Calculated properties

formula  space group  expt.  method  volume [Å^3/atom]
SnI2O6F2  P21  volume 14.82 Å³/atom (293 K, diffraction)  r²SCAN+D3(BJ)  14.7
cubic aluminum arsenide  -  volume 22.67 Å³/atom (diffraction)  MACE-MPA-0 (machine-learned potential)  23.4